Calculated properties

HSE03 run on VSnO2 (#166), (11-20) surface plane, film 4.6 angstroms in thickness finished: theoretical band gap = 0.0 eV
HSE run on TaRhCuGa (#216), point defect Ga_Rh (q = 0), 32-atom supercell, elemental reference states (remark: doubtful: it includes the strain energy of another functional's geometry) finished: formation energy = 3.8 eV
PET-MAD-S 1.6 (machine-learned potential) run on BaRuIrAs2 (#119), (100) surface plane, film 8.2 angstroms in thickness finished: surface energy = 1.2 J/m²
r²SCAN run on Ti11PbAl4O2 (#99), middle impurity pair finished: theoretical gap between filled and empty levels = 0.000 eV
LDA run on La4RuIr (#65) finished: density of states within about 0.2 eV of the Fermi level = 0.680 states/eV per atom
GGA-PBEsol run on Nb2Te3 (#11), (010) surface plane, film 3.6 angstroms in thickness finished: work function = 4.6 eV
r²SCAN run on Sr4Zn3F14 (#189), point defect S_F (site 4 of 4), on 1 of 28 sublattice sites finished: net spin moment of the cell = 1 μB, largest spin moment on one atom = 0.592 μB
r²SCAN run on VO2 (#2) finished: volume = 12 Å³ per atom [experiment: VO2 (P21/c): volume 9.79 Å³/atom (diffraction)]
GGA-PBEsol run on Ta4Mn (#87), (110) surface plane, film 10.2 angstroms in thickness finished: work function = 4.2 eV
r²SCAN run on SnGeBi4Te8 (P2/m) finished: mean electron effective mass = 0.15 electron masses
LDA run on WRuNi2 (I-4m2), (100) surface, 7.4 Å film (remark: doubtful: it includes the strain energy of another functional's geometry) finished: surface energy = 3.6 J/m²
r²SCAN run on VPd3Cu2 (#123), (110) surface plane, film 11.6 angstroms in thickness finished: work function = 4.8 eV
HSE run on Mg3Y3Au2Ga (#189), (10-10) surface plane, film 13.1 angstroms in thickness (remark: doubtful: it includes the strain energy of another functional's geometry) finished: surface energy = 1.3 J/m²
r²SCAN run on CaTiO3 (#148), (10-11) surface plane, film 4.4 angstroms in thickness finished: surface energy = 1.0 J/m²
PET-OMat-S (machine-learned potential) run on Al5Se8 (#216) finished: formation energy = -0.7 eV per atom
rSCAN run on RbLiCdS2 (#12), point defect V_S (q = 0) (5-fold site), 30-atom supercell, elemental reference states (remark: doubtful: it includes the strain energy of another functional's geometry) finished: formation energy = 3.2 eV
GGA-PBEsol run on Ca2PtAu (#38), point defect Na_Ca (next to 4 Au and 3 Pt), on 1 of 12 sublattice sites finished: density of states within about 0.4 eV of the Fermi level = 0.352 states/eV per atom
r²SCAN run on Na3LiC2O6 (P-6m2) finished: formation energy = -1.8 eV per atom
r²SCAN run on VCo3 (#166), (0001) surface plane, film 8.0 angstroms in thickness (remark: doubtful) finished: work function = 4.9 eV
r²SCAN run on CaIr2SiGe (#107), point defect Si_Ge (q = 0), 25-atom simulation cell finished: mean outward shift of the defect site's first shell of neighbours = -0.038 Å, largest shift of a host atom = 0.078 Å
HSE run on ZnSiO3 (#72) finished: theoretical widest gap near the Fermi level = 5.388 eV, theoretical gap between filled and empty levels = 5.388 eV
r²SCAN run on chalcopyrite ZnGeAs2, point defect B_Ge, on 1 of 8 sublattice sites finished: substitution energy = 1.2 eV
EAM (force field) run on Ti2Mo6Al (#12), (100) surface plane, film 12.1 angstroms in thickness finished: surface energy = 2.7 J/m²
AM05 run on NaTl2CrCl6 (P-3m1), (11-20) surface, 13.8 Å film finished: electron affinity = 4.4 eV